crystal	space group	case	functional	remark	result	lab value
hexagonal gallium(III) phosphide	-	-	GW (G₀W₀@PBE)	-	computed energy gap 2.02 eV	GaP (P63mc): band gap = 2.19 eV (nanostructure, film, 10 K, photoluminescence excitation)
CdMg2O4Zn	No. 12	biaxially strained by -1% in the (100) plane	LDA	-	computed energy gap 0.85 eV	-
cubic Laves phase Al2Lu	No. 227	-	WC	without LO-TO splitting	highest phonon wavenumber at q = 0 (without LO–TO splitting) 446 cm-1	-
CoGe	No. 221	-	PBE	-	V/N 12.6 Å³/atom	-
Fe2HfMgPt2	No. 44	biaxially strained by +1% in the (001) plane	PBE	-	magnetization M 0.81 μB/atom	-
tellurium	No. 221	biaxially strained by -2% in the (001) plane	LDA	-	density ρ 7.030 g/cm³; avg. NN distance r_NN 3.077 Å; shortest Te–neighbor distance in the first coordination shell 3.077 Å; distance from Te to its farthest first-shell neighbor 3.183 Å; strain component in the direction normal to (001) 1.379 %	unstrained Te (A8, P3121): density = 6.235 g/cm³ (293 K)
B2 NiTi	No. 221	-	PBE	-	V/N 13.7 Å³/atom	NiTi (P21/m): volume = 13.73 Å³/atom (diffraction)
Na2Nb2O3S3	No. 146	-	r2SCAN	-	computed minimum vertical band gap 1.600 eV	-
CrF7K3	No. 127	[100] axis strained uniaxially by -1.5%	PBE	-	lattice constant c 5.642 Å; density ρ 2.769 g/cm³; avg. NN distance r_NN 2.172 Å; shortest Cr–neighbor distance in the first coordination shell 1.828 Å; distance from Cr to its farthest first-shell neighbor 1.879 Å; average lateral strain 0.631 %	-
AlGa2N3	No. 119	-	WC	-	computed minimum vertical band gap 2.492 eV	AlGa2N3 (alloy, P63mc): band gap = 4.09 eV (film, photoluminescence peak)
C8GeSi7	No. 160	biaxially strained by +1.6% in the (0001) plane	r²SCAN+rVV10	-	computed minimum vertical band gap 3.143 eV	-
Ge4Ni3Pd	No. 6	biaxially strained by -1.6% in the (010) plane	PBEsol	-	V/N 13.6 Å³/atom	-
AlAs2Y	No. 123	in the ScAlAs2 lattice	PBEsol	doubtful	density of electronic states g(E) within roughly 0.2 eV on either side of the Fermi level 0.208 states/eV per atom	-
lithium arsenide	No. 194	-	PBEsol	-	lattice parameter a 4.330 Å; lattice constant c 7.731 Å; density ρ 2.533 g/cm³; avg. NN distance r_NN 2.527 Å	a = 4.39, c = 7.81 Å (Na3As type), density = 2.42 g/cm³ (Na3As type)
CsKHCl	P4mm	-1.2% uniaxial strain along [001]	PBEsol	-	m_e* 0.82 m_e	-
Al2GaInO6	No. 146	-	SCAN	doubtful	hole effective mass (harmonic mean over directions) 1.698 m_e	-